Task: estimate the PET-OMAD-S (machine-learned potential) result for Ta2SrO6 (#162).
Answer: elastic constant C44 36.13 GPa, VRH Poisson's ratio 0.310, longitudinal wave velocity of the polycrystalline aggregate 4.690 km/s, speed of sound (shear waves, polycrystal) 2.461 km/s and Debye temperature from elastic constants 337.8 K

Q: What does GGA-PBEsol give for Ti3InN (Pm-3m)?
A: The a is 4.151 angstrom, the crystal density is 6.326 g/cm³, the average nearest-neighbor distance is 2.247 angstrom and the N–neighbour distance averaged over the 6 closest atoms is 2.075 angstrom.
Experimentally, Ti3InN (Pm-3m) has a = 4.19 Å (powder) and a density of 6.15 g/cm³ (cubic, X-ray density).

Q: What does SevenNet-0+D3(BJ) (machine-learned potential) give for LiZrRuBi (F-43m)?
A: The lowest ω_opt(Γ) (< 0 if imaginary) is 105.4 1/cm.

Q: What does r2SCAN+D3(BJ)-ATM give for Sn2SiS3Se3 (#156) (remark: doubtful)?
A: The mean electronic dielectric constant ε_∞ is 7.596 and the orientationally averaged refractive index in the long-wavelength limit is 2.756.

Task: estimate the r2SCAN0 result for MgTe (#160) (+0.5% biaxial strain in the (0001) plane) (remark: doubtful: the k-mesh, or the interpolation on it, may be too coarse).
Answer: calculated E_gap 4.19 eV
In experiments on unstrained MgTe (phase not stated), the band gap is 3.49 eV.

Task: estimate the HSE06 result for wurtzite CdO (#186).
Answer: lowest ω_opt(Γ) (< 0 if imaginary) 62.70 1/cm

Task: estimate the rVV10 result for YMnSi (P4/nmm) (on the lattice of LaMnSi).
Answer: net spin moment 0.66 μB per atom

Q: What does LDA give for Al4GaP2As3 (#119)?
A: The cell volume per atom is 21.3 Å³ per atom.

Q: What does PET-OMAD-S (machine-learned potential) give for Na2RbCs3P2 (#156)?
A: The formation energy from the elements is -0.25 eV atom⁻¹.

Q: What does HSE06 give for ScBiS2 (C2/c)?
A: The density of states within about 0.2 eV of the Fermi energy is 0.117 states/eV per atom.

Q: What does GGA-PBEsol give for wurtzite GaP (-0.75% biaxial strain in the (10-10) plane) (remark: doubtful)?
A: The static relative permittivity is 12.2.
Measurements on unstrained GaP (zincblende, F-43m) find a static permittivity of 11.1 (300 K).

Q: What does PET-OMat-S (machine-learned potential) give for Ti4InSiC2 (P-6m2)?
A: The bulk modulus B_0 is 140 GPa.

Q: What does PET-MAD-S 1.6 (machine-learned potential) give for GaAgMg2S4 (#121) (remark: without LO-TO splitting)?
A: The maximum zone-center phonon frequency (no LO-TO splitting) is 351 1/cm.

Task: estimate the HSE06 result for IrY2Si (#38).
Answer: calculated E_gap 0.00 eV

Q: What does GGA-PBEsol give for B4As3P (Cm)?
A: The highest Γ-point phonon frequency of the simulation cell is 737.5 1/cm and the alloy formation enthalpy from the P63mc parent compounds BP and BAs is 11.90 meV/atom.

Task: estimate the mBEEF result for SnCuNiPd (#119) (remark: doubtful: it includes the strain energy of another functional's geometry).
Answer: formation energy from the elements -0.30 eV atom⁻¹